[isotropic Eliashberg theory in r2SCAN] TiCuSi (space group Pnma): superconducting T_c within the isotropic approximation to Eliashberg theory = 0.0 K
[DFT (r2SCAN)] Ga2O6Sr3 (space group R-3, #148): magnetic moment = 0.00 μB per atom
[r2SCAN+rVV10] Be2PSb3Si2 (space group C2, #5): max. AOFM for longitudinal acoustic waves = 18.66 10⁻¹⁵ s³/kg, largest Brillouin scattering figure of merit n⁷p²/ρv = 233 10⁻⁹ m² s/kg, dn_avg/dP = -4.71 10⁻³ per GPa, max. stress optical coefficient (SOC) = 28.02 per TPa
[DFT (r2SCAN)] GeN4Sr4 (space group P21/c, #14): max. principal κ_L (300 K, BTE, r2SCAN) = 2.37 W/mK
[DFT (r2SCAN)] B2TcTi (space group Pnma, #62): spread of SC gap Δ(k) over the FS, r2SCAN = 40 %, clean-limit coherence length = 151.6 nm, clean-limit London penetration depth (r2SCAN) = 86 nm, electron–phonon coupling constant times mean square phonon energy in r2SCAN = 825 meV², r2SCAN logarithmically averaged phonon energy ħω_log = 31.1 meV
[hybrid DFT (HSE06)] monoclinic Cu2GeS3 (space group Cc): theoretical E_g = 1.35 eV; vs measured: band gap 1.59 eV (exciton photoluminescence)
[r2SCAN+rVV10] F6Hg3S2Si (space group P-3m1, #164): volume per atom = 17.0 A^3/atom
[DFT (r2SCAN)] hexagonal WSi2 (space group P6222): lattice thermal conductivity κ_a at 300 K from r2SCAN BTE calculations = 12.61 W/mK, r2SCAN lattice thermal conductivity κ_L in the b direction at 300 K from the phonon Boltzmann equation = 12.61 W/mK, c-axis lattice thermal conductivity at 300 K from the Boltzmann transport equation with r2SCAN = 17.89 W/mK, mean free path above which phonons carry half of the heat at 300 K (Boltzmann transport, r²SCAN) = 72.9 nm, lattice contribution to the thermal conductivity at 300 K (directional average, single isotope per element, r2SCAN + BTE) = 14.61 W/mK, four-phonon contribution to the total scattering rate of heat-carrying phonons at 300 K (BTE, r2SCAN) = 1.8 %; vs measured: WSi2 (tetragonal, I4/mmm): thermal conductivity 45 W/(m K)
[DFT (r2SCAN)] (110) Ga3Na3O12Te2 surface (space group Ia-3d, #230) (remark: perhaps lowered by a distortion): surface energy σ = 1.58 J/m²
[DFT (r2SCAN)] (11-20) CaSTeZn surface (space group P3m1, #156): surface energy σ = 0.36 J/m²
[HSE06+D3] chalcopyrite CuGaS2 (space group I-42d): theoretical minimum direct band gap = 2.34 eV, density = 4.50 g/cm^3, energy relative to competing phases = -100 meV/atom; vs measured: band gap 2.5 eV (chalcopyrite, 298 K), density 4.35 g/cm³ (gallite, calculated from X-ray cell)
[TASK] N2OTiZn2 (space group P21, #4): theoretical direct–fundamental bandgap difference (TASK) = 0.23 eV
[isotropic Eliashberg theory in r2SCAN] CGaNbSc (space group P-6m2, #187): T_c (iso. Eliashberg, r2SCAN) = 0.0 K
[DFT (r2SCAN)] (131) N6Sc5Zr surface (space group C2/m, #12): vacuum work function = 2.42 eV
[DFT (r2SCAN)] CaCu2O2 (space group Pnma, #62): ΔH_f = -1.56 eV/atom
[r2SCAN's bands fitted to HSE06's (with spin-orbit coupling)] Al2SbP (space group I-42d): bandgap of the input band structure (HSE06 with SOC) = 1.69 eV
[r2SCAN+rVV10] Ag6O8Te (space group P-1, #2): density = 6.79 g/cm^3, energy relative to competing phases = 42 meV/atom, cohesive energy = 3.36 eV/atom
[DFT (r2SCAN)] Hf3NZn (space group Cmcm, #63): volume per atom = 16.2 A^3/atom
[r2SCAN+rVV10] Cd2Se4SrZn (space group I-4, #82): volume per atom = 29.4 A^3/atom
[DFT (r2SCAN)] (110) Ca3Ga2GeO12Sn2 surface (space group I41/acd, #142): ionization energy = 6.51 eV
[DFT-PBEsol] cubic perovskite BaMoO3 (space group Pm-3m, #221): density = 7.25 g/cm^3, energy relative to competing phases = -40 meV/atom, DOS at the Fermi level = 0.36 per eV per atom; vs measured: density 7.08 g/cm³ (cubic perovskite, theoretical density)
[DFT (r2SCAN)] Sr2MgGe3 (space group Pnma): density = 4.25 g/cm^3, energy relative to competing phases = 61 meV/atom, cohesive energy = 3.37 eV/atom, DOS at the Fermi level = 0.42 per eV per atom
[DFT (r2SCAN)] GaGd3O6 (space group R-3, #148), temperature: 300 (remark: without scattering by spins): max. principal κ_L (300 K, BTE, r2SCAN) = 6.55 W/mK, lattice contribution to the thermal conductivity at 300 K (directional average, single isotope per element, r2SCAN + BTE) = 6.27 W/mK, lattice thermal conductivity κ_a at 300 K from r2SCAN BTE calculations = 6.55 W/mK, r2SCAN lattice thermal conductivity κ_L in the b direction at 300 K from the phonon Boltzmann equation = 6.55 W/mK, c-axis lattice thermal conductivity at 300 K from the Boltzmann transport equation with r2SCAN = 5.62 W/mK; vs measured: GaGd3O6 (Cmc21): thermal conductivity 3.2 W/(m K) (polycrystal, 98% dense, 295 K, laser flash)
[DFT (r2SCAN)] La2IrO6 (space group P21/c): volume per atom = 14.7 A^3/atom